Al6TiSc (space group P-6m2, hexagonal) by optB86b-vdW → volume 16.4 Å³ per atom
MgCdZnSe2S (space group C2) by PET-OMAD-S (machine-learned potential) → volume 24.3 Å³ per atom
ZnBeSi2Sb3P (space group P1, triclinic) by HSE → volume 23.6 Å³ per atom
Cd3PbSe4 (space group I-42m, tetragonal) by MS1 → volume 31.7 Å³ per atom
1T-TaS2 (space group P-3m1) by rVV10 → volume 19.9 Å³ per atom; vs experiment: TaS2 (Fmm2): volume = 35.06 Å³/atom (diffraction)
Ga2Au2CaSr (space group P-3m1, trigonal) by rev-vdW-DF2 → volume 23.2 Å³ per atom
TlLiMg2Se4 (space group Cm, monoclinic) by MACE-MPA-0 (machine-learned potential) → volume 27.9 Å³ per atom
Zn5S3Te2 (space group C2), -3% uniaxial strain along [010] by r²SCAN → volume 22.6 Å³ per atom
Mg2CdZnO4 (space group P-4m2) by PET-OMat-S (machine-learned potential) → volume 13.4 Å³ per atom
Pb4MgS5 (space group Immm, orthorhombic) by GGA-PBEsol → volume 24.2 Å³ per atom
Hg3ZnS2Te2 (space group Amm2) by HSE → volume 28.7 Å³ per atom
ScSbSe3 (space group P21/m, monoclinic), uniaxial [100] strain of -2% by DFT-LDA → volume 24.8 Å³ per atom
Zn4CdS3Te2 (space group R3m, rhombohedral), +0.75% (11-20) biaxial strain by PET-OMAD-S (machine-learned potential) → volume 23.9 Å³ per atom
SnAg2MgS4 (space group I-4, tetragonal) by vdW-DF-cx → volume 23.9 Å³ per atom
Be2Zn4S2TeSe3 (space group C2) by r²SCAN → volume 20.6 Å³ per atom
GaAsO4 (space group I41/amd, tetragonal) by GGA-PBEsol → volume 10.4 Å³ per atom; vs experiment: GaAsO4 (P3121): volume = 13.63 Å³/atom (293 K, diffraction)